First-principles data

r²SCAN gives Ta2ScC3 (C2/m, No. 12) a net magnetization of 0.00 Bohr magnetons per atom.
r²SCAN predicts that the (110) surface of ZnMoTi2 (P4/mmm, No. 123) has a γ_surf of 2.16 J/m².
r2SCAN+U+rVV10 gives CaFe2O4 (Pnma) a heat of formation of -2.21 eV/atom. As measured, it has a formation enthalpy of -1476.5 kJ/mol (298 K).
r²SCAN predicts that the (111) surface of α-Ca3N2 has an E_vac − E_VBM of 2.38 eV.
r2SCAN+U predicts that rhombohedral FeF3 (R-3c, No. 167) has a crystal density of 3.66 g/cm3 and an E_hull (compound itself excluded from the hull) of -275 meV atom⁻¹. Experiment gives it a density of 3.52 g/cm³ (293 K).
r2SCAN+rVV10 gives CdAsP (P41212, No. 92) a net magnetization of 0.00 Bohr magnetons per atom.
the study of a defect in HSE06 (with r2SCAN+rVV10's lattice and size correction) predicts that a lithium interstitial (Li(i)) in AlGaCu2Te4 (I-4, No. 82) has a HSE06 donor ionization energy of 0.16 eV, a HSE06 defect acceptor level above the VBM of 1.53 eV and a HSE06 trap depth of the deepest defect level, relative to the nearest band edge of 0.16 eV.
r²SCAN gives Ni3Cu2Li5O10 (P-1, No. 2) an average volume per atom of 8.4 A^3/atom.
r²SCAN predicts that a neutral N vacancy in Ti5N2 (C2/c) (N-rich) has an E_f of 4.45 eV.
r²SCAN predicts that GaPt4Fe3 (Pmmm, No. 47) has a crystal density of 14.95 g/cm3, an E_hull (compound itself excluded from the hull) of 31 meV atom⁻¹, a cohesive energy per atom of 5.35 eV/atom and a density of states at the Fermi level of 0.46 per eV per atom.
r2SCANh gives Zn7PbCa8O16 (Cm, No. 8) a calculated band gap with SOC of 2.57 eV, a crystal density of 5.18 g/cm3 and an E_hull (compound itself excluded from the hull) of 102 meV atom⁻¹.
r²SCAN gives the (100) surface of Ni4GaGe3 (Cm) (no spin) a γ_surf of 1.26 J/m².
PBEsol gives Ti3SiC2 (P63/mmc, No. 194) a shear modulus G of 151 GPa and a modulus of elasticity in tension of 360 GPa. Measurements on Ti3SiC2 (P63/mmc) find a shear modulus of 133.6 GPa (298 K, ultrasonic sound velocity) and a Young's modulus of 343 GPa (300 K, resonant ultrasound spectroscopy).
r²SCAN predicts that GaPdZr4 (I422, No. 97) has a shear modulus G of 17 GPa and a modulus of elasticity in tension of 48 GPa.
r²SCAN gives rhabdophane-type NdPO4 a crystal density of 4.27 g/cm3 and an E_hull (compound itself excluded from the hull) of 34 meV atom⁻¹. Experiment gives NdPO4 (monazite, P21/c) a density of 5.43 g/cm³ (natural mineral, calculated from cell).
r2SCAN+DMFT at 600 K with a fixed double counting, paramagnetic predicts that Zn4Ni15Mn (P4/mmm, No. 123) (double counting: fixed, kelvin: 600) has a calculated paramagnetic-phase band gap from dynamical mean-field theory of 0.0 eV, a largest screened local moment along one axis from paramagnetic DMFT of 3.14 μB and a maximum DMFT instantaneous local moment √⟨m_z²⟩ of 3.41 μB.